Simulation summary

PBEsol predicts that monoclinic Br2O2Pb3 [C2/m] (remark: without LO-TO splitting) has a top zone-centre optical mode of 366 cm⁻¹.
PET-OMat-S (machine-learned potential) gives cubic CuNi2Sn [F-43m] (remark: without LO-TO splitting) a top zone-centre optical mode of 218 cm⁻¹.
PET-OMat-S+D3(BJ) (machine-learned potential) predicts that montroydite (HgO) (+1.5% uniaxial strain along [100]) (remark: without LO-TO splitting) has a top zone-centre optical mode of 561 cm⁻¹.
PET-OMat-S (machine-learned potential) gives orthorhombic Fe5GeNi6 [Immm] (remark: without LO-TO splitting) a top zone-centre optical mode of 279 cm⁻¹.
PET-OMat-S (machine-learned potential) gives tetragonal CrPd2Rh [P4/mmm] (remark: without LO-TO splitting) a top zone-centre optical mode of 224 cm⁻¹.
PBEsol predicts that tetragonal Ge7Si [P-4m2] (+2% uniaxial strain along [100], other dimensions held) (remark: without LO-TO splitting) has a top zone-centre optical mode of 377 cm⁻¹.
PET-OMat-S (machine-learned potential) predicts that orthorhombic AlGaLi2O4 [Pmn21] (remark: without LO-TO splitting) has a top zone-centre optical mode of 740 cm⁻¹.
PBEsol predicts that cubic AlCa2NbO6 [Fm-3m] (remark: without LO-TO splitting) has a top zone-centre optical mode of 894 cm⁻¹.
PET-OMat-S (machine-learned potential) gives tetragonal MnOY3 [P4/mbm] (remark: without LO-TO splitting) a top zone-centre optical mode of 333 cm⁻¹.
r2SCAN gives hexagonal GeSi [P-6m2] (+1.5% biaxial strain in the (10-10) plane, other dimensions held) (remark: without LO-TO splitting) a top zone-centre optical mode of 450 cm⁻¹. Measurements on Si0.5Ge0.5 (diamond-type random alloy, Fd-3m) find a highest zone-centre phonon of 490 cm⁻¹ (film, 300 K, Raman scattering).
rVV10 gives orthorhombic CFN [Imm2] (remark: without LO-TO splitting) a top zone-centre optical mode of 2271 cm⁻¹.
SevenNet-l3i5 (machine-learned potential) gives cubic BaO6PbScTi [F-43m] (remark: without LO-TO splitting) a top zone-centre optical mode of 734 cm⁻¹.